Computed values

## stibnite antimony(III) sulfide
HSE06+D3 results
volume: 23.0 Å³ per atom
experiment: volume = 24.25 Å³/atom (diffraction)

## monoclinic Ag₂In₂GeSe₆ [Cc, No. 9]
r2SCAN+D4 results
calculated least direct gap: 0.83 eV
experiment: band gap = 1.55 eV (300 K, optical absorption edge)

## rock-salt titanium mononitride [Fm-3m, No. 225]
optB86b-vdW results
volume: 9.4 Å³ per atom
experiment: volume = 9.49 Å³/atom (diffraction)

## tetragonal EuPd₂Si₂ [I4/mmm, No. 139]
BLYP results
remark: the same as without the splitting, since it is a metal in BLYP
highest phonon at Γ with LO-TO splitting: 297 cm⁻¹

## monoclinic K₃SmAs₂S₈ [C2/c, No. 15]
vdW-DF-cx results
formation energy: -0.96 eV per atom

## CdMoTeO6 [P-421m]
HSE06, corrected for spin-orbit coupling results
formation energy: -1.47 eV per atom

## Cr5Ge3 [I4/mcm]
optB88-vdW results
spin moment of Cr: 1.24 μB

## K2AgIn3Se6 [C2/c]
revPBE results
calculated band gap: 1.11 eV

## monoclinic Ba₆BiB₃S₁₂ [P2₁/c, No. 14]
HSE06 results
lattice constant a: 13.009 Å
lattice constant b: 21.185 Å
lattice constant c: 8.511 Å
cell angle β: 102.07 degrees

## hafnium tin carbide MAX phase [P6₃/mmc, No. 194]
PBE+D3 results
elastic constant C33: 257 GPa
elastic constant C44: 106 GPa
elastic constant C66: 97.1 GPa

## orthorhombic lutetium monosilicide [Cmcm, No. 63]
GGA-PBEsol results
formation energy: -0.87 eV per atom

## cubic cesium silver antimony chloride, based on the r²SCAN-rVV10 crystal structure
LC-ωPBE results
calculated band gap: 6.68 eV

## rhombohedral bismuth triselenide
revTPSS results
bulk modulus: 19 GPa
experiment: bulk modulus = 53 GPa (rhombohedral tetradymite, 300 K, high-pressure powder XRD)

## tetragonal LaCoGe₃ [I4mm, No. 107]
MS2 results
formation energy: -0.62 eV per atom

## trigonal Ba₅Nb₄O₁₅ [P-3m1, No. 164]
vdW-DF3-opt2 results
formation energy: -3.18 eV per atom

## AuCu3-type YPt₃
MS2 results
volume: 16.8 Å³ per atom
experiment: volume = 16.84 Å³/atom (diffraction)

## orthorhombic tetrapotassium hexaniobate [Pna2₁, No. 33]
r2SCANh results
formation energy: -2.82 eV per atom

## orthorhombic cerium monosilicide [Pnma, No. 62]
rev-vdW-DF2 results
net magnetic moment: 0.40 μB per atom
experiment: saturation moment per atom = 0.875 μB (orthorhombic FeB-type, single crystal)

## calcite-type vanadium borate [R-3c, No. 167]
r²SCAN results
cohesive energy: 6.52 eV per atom

## body-centered orthorhombic beryllium hydride
GGA-PBEsol results
formation energy: -0.06 eV per atom
experiment: BeH2 (phase not stated): formation enthalpy = -4.6 kcal/mol (298.15 K)

## pyrite-type manganese ditelluride [Pa-3, No. 205]
OFR2 results
formation energy: -0.21 eV per atom
experiment: formation enthalpy = -30 kcal/mol, or -0.434 eV/atom (298 K)

## ZrSiO4 [I41/amd]
r2SCAN+D3 results
static dielectric constant: 12.2
experiment: static permittivity = 12 (tetragonal)

## double perovskite cesium sodium iron chloride [Fm-3m, No. 225]
r2SCAN+U+rVV10 results
remark: in its own antiferromagnetic order
net magnetic moment: 0.00 μB per atom

## zinc-blende ZnS
HSE06+D3 results
electronic permittivity: 5.15
experiment: electronic permittivity = 5.13